Formula & Space group & experiment & Theory & Remark & Result \\
\hline
Fe3Al2Si & P4/mmm & - & SevenNet-0 (machine-learned potential) & - & elastic stiffness constant C44 73.96 GPa; Poisson's ratio νH in the Hill approximation 0.361; longitudinal acoustic velocity (polycrystalline average) 6.803 km s⁻¹; polycrystalline transverse sound velocity 3.173 km s⁻¹; Debye temperature from elastic constants 471.7 K \\
TlLi2AsCl6 & R-3, No. 148 & - & MACE-MPA-0 (machine-learned potential) & - & elastic stiffness constant C44 4.64 GPa; Poisson's ratio νH in the Hill approximation 0.297; longitudinal acoustic velocity (polycrystalline average) 3.023 km s⁻¹; polycrystalline transverse sound velocity 1.624 km s⁻¹; Debye temperature from elastic constants 177.7 K \\
PdScSi & P-62m, No. 189 & PdScSi (orthorhombic TiNiSi type, Pnma): Debye temperature 354 K (calorimetric, heat capacity) & MACE-MPA-0 (machine-learned potential) & - & elastic stiffness constant C44 87.06 GPa; Poisson's ratio νH in the Hill approximation 0.270; longitudinal acoustic velocity (polycrystalline average) 5.920 km s⁻¹; polycrystalline transverse sound velocity 3.324 km s⁻¹; Debye temperature from elastic constants 432.0 K \\
Mg4BaGe2Si & P4/mmm, No. 123 & - & HSE06 & - & elastic stiffness constant C44 46.89 GPa; Poisson's ratio νH in the Hill approximation 0.167; longitudinal acoustic velocity (polycrystalline average) 5.547 km s⁻¹; polycrystalline transverse sound velocity 3.506 km s⁻¹; Debye temperature from elastic constants 402.3 K \\
In4GeSb2S & I-42m, No. 121 & - & PET-MAD-S 1.6+D3(BJ) (machine-learned potential) & - & elastic stiffness constant C44 25.54 GPa; Poisson's ratio νH in the Hill approximation 0.329; longitudinal acoustic velocity (polycrystalline average) 3.679 km s⁻¹; polycrystalline transverse sound velocity 1.859 km s⁻¹; Debye temperature from elastic constants 198.1 K \\
CdRh3Ca2 & R-3m, No. 166 & - & PET-OMat-S (machine-learned potential) & - & elastic stiffness constant C44 35.16 GPa; Poisson's ratio νH in the Hill approximation 0.324; longitudinal acoustic velocity (polycrystalline average) 4.566 km s⁻¹; polycrystalline transverse sound velocity 2.332 km s⁻¹; Debye temperature from elastic constants 289.0 K \\
Cu3K2RbAs2 & R-3m, No. 166 & - & MACE-MPA-0 (machine-learned potential) & - & elastic stiffness constant C44 14.74 GPa; Poisson's ratio νH in the Hill approximation 0.284; longitudinal acoustic velocity (polycrystalline average) 3.036 km s⁻¹; polycrystalline transverse sound velocity 1.668 km s⁻¹; Debye temperature from elastic constants 186.9 K \\
Al6GaN4As3 & R3m, No. 160 & - & SevenNet-0 (machine-learned potential) & doubtful: it relaxed to a cell whose proportions differ from the given one's by over 8% & elastic stiffness constant C44 16.86 GPa; Poisson's ratio νH in the Hill approximation 0.375; Vickers hardness predicted by an empirical model 3.876 GPa; longitudinal acoustic velocity (polycrystalline average) 5.551 km s⁻¹; polycrystalline transverse sound velocity 2.482 km s⁻¹; Debye temperature from elastic constants 341.2 K \\
ordered Hf0.5Ti0.5Au & P4mm, No. 99 & - & MACE-MPA-0 (machine-learned potential) & - & elastic stiffness constant C44 94.13 GPa; Poisson's ratio νH in the Hill approximation 0.318; longitudinal acoustic velocity (polycrystalline average) 4.277 km s⁻¹; polycrystalline transverse sound velocity 2.210 km s⁻¹; Debye temperature from elastic constants 280.7 K \\
PtNaPS4 & I4/mcm, No. 140 & - & MACE-MPA-0 (machine-learned potential) & - & elastic stiffness constant C44 8.99 GPa; largest normal-mode wavenumber at the simulation cell's Brillouin-zone center 554.0 1/cm; Poisson's ratio νH in the Hill approximation 0.297; longitudinal acoustic velocity (polycrystalline average) 3.288 km s⁻¹; polycrystalline transverse sound velocity 1.766 km s⁻¹; Debye temperature from elastic constants 202.9 K \\
Al3Cu3NbTi & P4mm, No. 99 & - & PET-OMAD-S (machine-learned potential) & - & elastic stiffness constant C44 59.04 GPa; Poisson's ratio νH in the Hill approximation 0.301; longitudinal acoustic velocity (polycrystalline average) 5.724 km s⁻¹; polycrystalline transverse sound velocity 3.053 km s⁻¹; Debye temperature from elastic constants 417.9 K \\
AuLuTe2 & R-3m, No. 166 & - & PET-OMat-S (machine-learned potential) & - & elastic stiffness constant C44 2.86 GPa; Poisson's ratio νH in the Hill approximation 0.400 \\
Zn2Ni3Y & P6/mmm, No. 191 & - & SevenNet-l3i5 (machine-learned potential) & - & elastic stiffness constant C44 56.41 GPa; Poisson's ratio νH in the Hill approximation 0.312; longitudinal acoustic velocity (polycrystalline average) 5.327 km s⁻¹; polycrystalline transverse sound velocity 2.786 km s⁻¹; Debye temperature from elastic constants 377.7 K \\
HfKCsF6 & P312, No. 149 & - & PET-MAD-S 1.6 (machine-learned potential) & - & elastic stiffness constant C44 9.42 GPa; Poisson's ratio νH in the Hill approximation 0.343; longitudinal acoustic velocity (polycrystalline average) 2.654 km s⁻¹; polycrystalline transverse sound velocity 1.298 km s⁻¹; Debye temperature from elastic constants 152.8 K \\
AlTi3Zr2 & R-3m, No. 166 & - & SevenNet-0 (machine-learned potential) & - & elastic stiffness constant C44 19.21 GPa; Poisson's ratio νH in the Hill approximation 0.430; longitudinal acoustic velocity (polycrystalline average) 4.779 km s⁻¹; polycrystalline transverse sound velocity 1.673 km s⁻¹; Debye temperature from elastic constants 211.8 K \\
ZnPd3In2 & P4/mmm, No. 123 & - & SevenNet-0 (machine-learned potential) & - & elastic stiffness constant C44 31.66 GPa; Poisson's ratio νH in the Hill approximation 0.436 \\
Cr2Sn & I4/mmm & - & PET-OMat-S (machine-learned potential) & - & elastic stiffness constant C44 61.03 GPa; Poisson's ratio νH in the Hill approximation 0.280; longitudinal acoustic velocity (polycrystalline average) 4.662 km s⁻¹; polycrystalline transverse sound velocity 2.575 km s⁻¹; Debye temperature from elastic constants 348.6 K \\
Sn2GeSi5 & R3m & - & PBEsol & - & elastic stiffness constant C44 38.28 GPa; Poisson's ratio νH in the Hill approximation 0.264; Vickers hardness predicted by an empirical model 5.984 GPa; longitudinal acoustic velocity (polycrystalline average) 5.585 km s⁻¹; polycrystalline transverse sound velocity 3.164 km s⁻¹; Debye temperature from elastic constants 365.1 K \\
BiTeO & I4/mmm & - & PET-OMAD-S (machine-learned potential) & - & elastic stiffness constant C44 2.72 GPa; Poisson's ratio νH in the Hill approximation 0.404 \\
SrCaAuAg & F-43m & - & HISS & - & elastic stiffness constant C44 13.05 GPa; Poisson's ratio νH in the Hill approximation 0.322; longitudinal acoustic velocity (polycrystalline average) 2.896 km s⁻¹; polycrystalline transverse sound velocity 1.483 km s⁻¹; Debye temperature from elastic constants 163.6 K \\
NaPdO6Br & P312 & - & SevenNet-0+D3(BJ) (machine-learned potential) & - & elastic stiffness constant C44 14.25 GPa; Poisson's ratio νH in the Hill approximation 0.287; longitudinal acoustic velocity (polycrystalline average) 4.366 km s⁻¹; polycrystalline transverse sound velocity 2.388 km s⁻¹; Debye temperature from elastic constants 336.7 K \\
Al4Pt5W & P4/mmm, No. 123 & - & SevenNet-l3i5 (machine-learned potential) & - & elastic stiffness constant C44 24.77 GPa; Poisson's ratio νH in the Hill approximation 0.418; longitudinal acoustic velocity (polycrystalline average) 3.957 km s⁻¹; polycrystalline transverse sound velocity 1.486 km s⁻¹; Debye temperature from elastic constants 204.6 K \\
ordered PbS0.25Se0.5Te0.25 & R3m, No. 160 & - & SevenNet-l3i5 (machine-learned potential) & - & elastic stiffness constant C44 32.86 GPa; Poisson's ratio νH in the Hill approximation 0.291; longitudinal acoustic velocity (polycrystalline average) 3.064 km s⁻¹; polycrystalline transverse sound velocity 1.662 km s⁻¹; Debye temperature from elastic constants 176.6 K \\
ordered InAs0.2Sb0.8 & I-4m2, No. 119 & - & r2SCAN & - & elastic stiffness constant C44 29.99 GPa; Poisson's ratio νH in the Hill approximation 0.283; Vickers hardness predicted by an empirical model 3.481 GPa; longitudinal acoustic velocity (polycrystalline average) 3.699 km s⁻¹; polycrystalline transverse sound velocity 2.034 km s⁻¹; Debye temperature from elastic constants 208.7 K \\